Formula  Space group  observed  Method  Volume [Å³/atom]
Y3Bi2Se  P-3m1  -  r2SCAN+rVV10  28.6
Fe3Co4Ge2  P-3m1  -  r2SCAN  11.6
Lu2O2(O2)  C2/m  -  r2SCAN  12.1
Sc3Te2Se2  C2/m  -  r2SCAN  25.5
SmLuO3  Pnma  -  r2SCAN+rVV10  13.9
NbVP  Pnma  -  r2SCAN  13.9
HgCd2Se3  Imm2  -  r2SCAN+rVV10  28.6
Sr6BiAl(BO3)6  R-3  -  r2SCAN  12.3
CaC4O4  I4/mcm  -  r2SCAN  11.2
MnCr2O4  Fd-3m  volume 10.72 Å³/atom (diffraction)  r2SCAN  10.6
Ca7Sn3O2  Cmmm  -  HSE06  23.7
SrHg2Se2S  Cmc21  -  r2SCAN+rVV10  26.4
BaCu2S2  I41/amd  BaCu2S2 (Pnma): volume 19.51 Å³/atom (diffraction)  r2SCAN  25.0
LaIr2As2  P4/nmm  -  r2SCAN  18.7
K2Cu2Te5  Cmcm  -  r2SCAN+rVV10  29.0
Li2ZnGeO4  Pc  -  r2SCAN  10.8
PmHg2Te  Cmcm  -  r2SCAN+rVV10  27.0
Sr3Si2As4  C2/c  volume 26.78 Å³/atom (diffraction)  r2SCAN  27.1
Ra2CoO3  Immm  -  r2SCAN+rVV10  18.5
α-Nb2C  Pnma  -  r2SCAN  14.1
MgFeSiO4 olivine  -  -  r2SCAN+U  10.7
Sr3LuIrO6  R-3c  -  r2SCAN  14.1
CaLa2Te4  I-42d  -  r2SCAN+rVV10  32.0
LiBa2Sn6  P-3m1  -  r2SCAN  30.1
LiTi3O6  C2/c  -  r2SCAN  10.6
Ho2O2S  P-3m1  -  r2SCAN  16.1
Ti10Sn3Sb3  P-62m  -  r2SCAN+rVV10  18.7
Zr2TiRh3  Immm  -  r2SCAN  17.0
HgTe  F-43m  volume 33.85 Å³/atom (diffraction)  r2SCAN  35.4
AlB2-type ZrB2  P6/mmm  volume 10.18 Å³/atom (diffraction)  r2SCAN  10.3
BiNiSe  F-43m  -  r2SCAN+rVV10  21.0
Mn2InCr3Se8  R-3m  -  PBEsol  21.3